First-principles data

compound	space group	system	observed	theory	remark	result
MgZnBr3Cl	P-1	-	-	LDA	-	mixing energy relative to MgZnCl4 and MgZnBr4 in the C2/m structure 10.78 meV per atom
matlockite (PbFCl)	P4/nmm	(100) surface, 6.1 Å thick layer	bulk PbFCl (P4/nmm): optical gap = 4.59 eV (single crystal, transmission edge)	revPBE	-	calculated Eg 3.45 eV
In2GaAs2Sb	Imm2	(010) surface, 12.9 Å thick layer	-	GGA-PBEsol	-	ionisation energy 4.57 eV
GaAlSb2	Pmc21	(010) surface, 7.5 Å film	-	GGA-PBE	-	ionisation energy 4.58 eV
BaCuZnAs2	I-4m2	-	-	GGA-PBE	-	C33 54.41 GPa; C44 25.71 GPa; isotropic Poisson ratio (VRH) 0.315
YZrCl2	-	neutral Zr vacancy (V_{Zr}) in a sheet, 36-atom simulation cell	-	GGA-PBE	-	density of states within about 0.4 eV of the Fermi energy 0.749 states/eV per atom
InGaAsSb	P3m1	(11-20) surface, 4.3 Å thick layer	-	GGA-PBEsol	-	calculated Eg (direct) 1.390 eV
WMoO6	Pm	-	-	HSE06@PBE	-	calculated Eg (direct) 3.903 eV
Ni2GeSi	P2_1	-	-	r²SCAN	-	formation energy from the elements -0.20 eV atom⁻¹
Nd2SbO2	I4/mmm	-	-	GGA-PBE	-	magnetization M 1.22 Bohr magnetons per atom
L12 YIn3	-	-	volume = 24.33 Å³/atom (diffraction)	PET-MAD-S 1.6 (machine-learned potential)	-	cell volume per atom 24.5 Å³ per atom
MnCo2	P-3m1	(0001) surface, 5.9 Å thick layer	-	LDA	doubtful	workfunction 5.19 eV